Computed values

## MnP-type nickel monosilicide
revPBE results
elastic constant C33: 221 GPa
elastic constant C44: 102 GPa
elastic constant C66: 122 GPa

## rock-salt calcium telluride in #225
revTPSS results
elastic constant C33: 87.7 GPa
elastic constant C44: 18.8 GPa
elastic constant C66: 18.8 GPa

## beta-FeB in Pnma
optB86b-vdW results
elastic constant C33: 521 GPa
elastic constant C44: 205 GPa
elastic constant C66: 198 GPa

## epsilon-iron monosilicide in #198
optB88-vdW results
elastic constant C33: 357 GPa
elastic constant C44: 150 GPa
elastic constant C66: 150 GPa
measured: C44 139.2 GPa (single crystal, 6.5 K, ultrasonic pulse-echo)

## blue gold (In₂Au)
r2SCAN0 results
elastic constant C33: 101 GPa
elastic constant C44: 31.0 GPa
elastic constant C66: 31.0 GPa

## diamond-cubic germanium
PBE0 results
elastic constant C33: 130 GPa
elastic constant C44: 69.7 GPa
elastic constant C66: 69.7 GPa
measured: C44 66.8 GPa (diamond cubic, single crystal, 298 K, n-type, 45 ohm cm)

## fluorite-type strontium chloride in #225
LDA results
elastic constant C33: 81.9 GPa
elastic constant C44: 11.7 GPa
elastic constant C66: 11.7 GPa
measured: C44 9.72 GPa (195 K, ultrasonic pulse echo)

## γ′-Ni3Al in Pm-3m
MS2 results
elastic constant C33: 286 GPa
elastic constant C44: 159 GPa
elastic constant C66: 159 GPa
measured: C44 125.8 GPa (cubic, single crystal)

## rock-salt LiBr in Fm-3m
PBE0 results
elastic constant C33: 44.6 GPa
elastic constant C44: 20.5 GPa
elastic constant C66: 20.5 GPa
measured: C44 18.85 GPa (NaCl type, single crystal, 300 K, adiabatic)

## brownmillerite-type Co₂Sr₂O₅ in #46
LDA results
elastic constant C33: 228 GPa
elastic constant C44: 46.1 GPa
elastic constant C66: 57.4 GPa

## spessartine garnet Al₂Mn₃Si₃O₁₂
BLYP results
elastic constant C33: 256 GPa
elastic constant C44: 76.0 GPa
elastic constant C66: 76.0 GPa
measured: C44 95 GPa (295 K, Brillouin scattering)

## cubic perovskite potassium manganese fluoride in #221
r2SCANh results
elastic constant C33: 134 GPa
elastic constant C44: 25.8 GPa
elastic constant C66: 25.8 GPa
measured: C44 25.6 GPa (cubic, single crystal, Brillouin scattering)

## barium zinc fluoride in #36
r2SCAN+D4 results
elastic constant C33: 86.3 GPa
elastic constant C44: 20.1 GPa
elastic constant C66: 30.0 GPa

## ThO2 in Fm-3m
vdW-DF2 results
elastic constant C33: 324 GPa
elastic constant C44: 63.0 GPa
elastic constant C66: 63.0 GPa
measured: C44 79.48 GPa (fluorite, single crystal, 300 K, time-domain Brillouin scattering)

## yttrium orthoaluminate perovskite
r2SCAN+D4 results
elastic constant C33: 395 GPa
elastic constant C44: 149 GPa
elastic constant C66: 173 GPa

## rock-salt europium monoxide
r2SCANh results
elastic constant C33: 208 GPa
elastic constant C44: 55.3 GPa
elastic constant C66: 55.3 GPa
measured: C44 54.2 GPa (78 K)

## Lu2O3 in Ia-3
MS2 results
elastic constant C33: 243 GPa
elastic constant C44: 81.4 GPa
elastic constant C66: 81.4 GPa

## LiF in Fm-3m
AM05 results
elastic constant C33: 114 GPa
elastic constant C44: 60.3 GPa
elastic constant C66: 60.3 GPa
measured: C44 62.8 GPa (single crystal, 300 K)

## pyrite-type nickel disulfide
HSE06 results
elastic constant C33: 178 GPa
elastic constant C44: 66.2 GPa
elastic constant C66: 66.2 GPa

## barium hexaboride in #221
rVV10 results
elastic constant C33: 379 GPa
elastic constant C44: 109 GPa
elastic constant C66: 109 GPa

## AlB2-type MgB2 in P6/mmm
RPBE results
elastic constant C33: 256 GPa
elastic constant C44: 67.3 GPa
elastic constant C66: 176 GPa

## In₅CoCe in #123
revPBE results
elastic constant C33: 111 GPa
elastic constant C44: 33.4 GPa
elastic constant C66: 42.2 GPa

## Cr in Im-3m
AM05 results
elastic constant C33: 540 GPa
elastic constant C44: 108 GPa
elastic constant C66: 108 GPa
measured: C44 100.8 GPa (single crystal, 300 K)

## orthorhombic cesium lead bromide in #62
PBE0 results
elastic constant C33: 21.5 GPa
elastic constant C44: 5.4 GPa
elastic constant C66: 6.5 GPa

## SnMn₃ in #194
AM05 results
elastic constant C33: 318 GPa
elastic constant C44: 35.4 GPa
elastic constant C66: 89.3 GPa
measured: C33 165.3 GPa (hexagonal kagome, antiferromagnetic, single crystal, 300 K, resonant ultrasound spectroscopy), C44 52 GPa (hexagonal kagome, antiferromagnetic, single crystal, 300 K, resonant ultrasound spectroscopy), C66 50.8 GPa (hexagonal kagome, antiferromagnetic, single crystal, 300 K, resonant ultrasound spectroscopy)

## C14 Laves phase Cr₂Ti
r2SCAN+D3 results
elastic constant C33: 317 GPa
elastic constant C44: 59.5 GPa
elastic constant C66: 95.0 GPa

## theta-copper dialuminide
LAK results
elastic constant C33: 218 GPa
elastic constant C44: 27.3 GPa
elastic constant C66: 44.2 GPa

## Bi₁₂GeO₂₀ in #197
vdW-DF-cx results
elastic constant C33: 131 GPa
elastic constant C44: 28.0 GPa
elastic constant C66: 28.0 GPa
measured: C44 25.5 GPa (single crystal, constant electric field)

## rock-salt CsH in Fm-3m
RPBE results
elastic constant C33: 14.9 GPa
elastic constant C44: 5.9 GPa
elastic constant C66: 5.9 GPa

## C15 Fe₂Zr
PBE results
elastic constant C33: 227 GPa
elastic constant C44: 84.1 GPa
elastic constant C66: 84.1 GPa

## B1 calcium oxide
PBE results
elastic constant C33: 201 GPa
elastic constant C44: 75.7 GPa
elastic constant C66: 75.7 GPa
measured: C44 80.6 GPa (cubic)

## half-Heusler titanium cobalt antimonide
optB88-vdW results
elastic constant C33: 257 GPa
elastic constant C44: 65.4 GPa
elastic constant C66: 65.4 GPa